Calculated properties

| crystal | symmetry | system | experiment | theory | result |
|---|---|---|---|---|---|
| BeHCO | P-3m1 | - | - | optB86b-vdW | computed E_gap 4.10 eV |
| calcium silver tantalum oxide Ca₂AgTa₃O₁₀ | No. 119 | - | - | DFT (r2SCAN) | high-frequency dielectric constant ε∞ (r2SCAN) 4.21 |
| magnesium beryllium selenide MgBeSe₂ | No. 122 | - | - | perturbation theory for the dielectric response (r2SCAN) | high-frequency relative permittivity used in polaron modelling 4.95 |
| KInS2 | R-3m | temperature: 300 | - | DFT (r2SCAN) | r2SCAN-BTE phonon thermal conductivity at 300 K, maximised over all directions 3.07 W/(m K); lowest directional κL at 300 K (r2SCAN) 2.11 W/(m K); maximum-to-minimum directional phonon thermal conductivity ratio at 300 K from the r²SCAN functional 1.5; average lattice thermal conductivity κL at 300 K without isotope scattering (Boltzmann transport equation, r2SCAN) 2.76 W/(m K); mean relative phonon linewidth at 300 K (BTE, r2SCAN) 3.9 %; phonon MFP at 50% of cumulative κL at 300 K from the Boltzmann transport equation with r2SCAN 13.0 nm |
| ordered ZrSe₁.₅S₁.₅ | No. 6 | - | - | a calculation of effective masses (r2SCAN on HSE06+D3's structure, without spin-orbit coupling) | average effective mass of holes 0.47 mₑ; mh* along the lightest direction 0.18 mₑ; highest hole effective mass in any crystal direction 2.68 mₑ; m*_DOS,h 0.97 mₑ; energy separation to the next band at the valence band maximum 0.41 eV; minimum VB1–VB2 splitting over states near the VBM 0.33 eV |
| cesium mercury fluoride Cs₂HgF₄ | No. 139 | - | - | DFT (r2SCAN) | mass density 5.76 g cm⁻³; energy above the convex hull of competing phases -8 meV/atom; E_coh per atom 3.17 eV/atom |
| platinum boride Pt₄B | No. 51 | - | - | time-dependent LDA | main EELS peak energy (TDDFT) 31.3 eV |
| BaKLaO₉Ti₃ | No. 8 | - | - | DFT (r2SCAN) | mass density 5.39 g cm⁻³; E_coh per atom 6.46 eV/atom |
| lithium bismuth telluride Li₄Bi₂Te | No. 139 | - | - | optB86b-vdW | mass density 5.71 g cm⁻³; energy above the convex hull of competing phases 54 meV/atom; density of states at the Fermi energy 0.20 per eV per atom |
| hafnium osmium telluride Hf₆OsTe₂ | No. 189 | - | - | DFT (r2SCAN) | mass density 13.34 g cm⁻³; energy above the convex hull of competing phases 64 meV/atom; E_coh per atom 6.14 eV/atom; density of states at the Fermi energy 0.50 per eV per atom |
| barium palladium germanide BaPd₄Ge₁₂ | No. 204 | - | - | PBEsol, at 300 K with vibrations | V(300 K) from PBEsol including phonons 19.31 Å³ per atom |
| ZnUO4 | R-3m | temperature: 600, doping: 20 | - | a relaxation time of 10 fs in r2SCAN with spin-orbit coupling | n-type PF_max (600 K, τ = 10 fs) 18.8 μW/(cm K²); power factor S²σ at optimal hole doping at 600 K for a relaxation time of 10 fs 29.5 μW/(cm K²) |
| Tl-Pb compound TlPb₃ | No. 221 | - | - | PBEsol with the coupling to phonons | Sommerfeld coefficient 9.75 mJ/(mol K²) |
| Cu3TaSe3S | R3m | - | - | DFT (PBE) | highest hole effective mass in any crystal direction 1.01 mₑ; m*_DOS,h 1.10 mₑ; energy separation to the next band at the valence band maximum 0.05 eV; minimum VB1–VB2 splitting over states near the VBM 0.02 eV |
| Hg6TaTe4F9 | R3 | - | - | DFT (r2SCAN) | magnetic moment 0.00 Bohr magnetons per atom |
| CNS₂Sc | No. 59 | - | - | r2SCAN+rVV10 | mean atomic volume 22.5 Å³ per atom |
| Ba2HfTiN4 | P4mm | - | - | hybrid DFT (HSE06) | E_form -1.38 eV/atom |
| HKO₃Te | No. 4 | - | - | a switching path (energies and Berry phases in r2SCAN) | intrinsic coercive electric field Ec 10.5 MV/cm |
| Ag₂GeS₃ | No. 36 | - | volume = 22.06 Å³/atom (diffraction) | DFT (r2SCAN) | mean atomic volume 22.4 Å³ per atom |
| lanthanum lutetium oxide | No. 62 | - | - | DFT (r2SCAN) | mass density 8.21 g cm⁻³; energy above the convex hull of competing phases -12 meV/atom; E_coh per atom 7.14 eV/atom |
| Ti3Nb2BP3 | P63/mcm | - | - | a learned potential, at 300 K with vibrations, on a structure that the potential relaxed and DFT didn't | vibrationally corrected equilibrium volume at 300 K (machine learning interatomic potential) 13.68 Å³ per atom |
| GeS2 | Pbam | - | - | DFT (r2SCAN) | computed minimum vertical gap between the valence and conduction bands 1.67 eV |
| rubidium zirconate | No. 63 | - | - | r2SCAN+rVV10 | electron density-of-states effective mass 0.47 mₑ; effective electron mass mn* in the direction of lowest mass 0.46 mₑ; m*e along the heaviest axis 0.49 mₑ; CB to CB+1 separation ΔE at the CBM k-point 1.04 eV; m*_DOS,h 3.44 mₑ; mh* along the lightest direction 1.16 mₑ |
| calcium platinum phosphide CaPtP | No. 109 | - | - | linear response in PBEsol | λ 0.43 |